When AlB2-type zirconium boride (-1% (10-10) biaxial strain) is calculated with MS1, the atomic volume is 10.1 Å³ per atom. Experiment gives unstrained ZrB2 (P6/mmm) a volume of 10.18 Å³/atom (diffraction).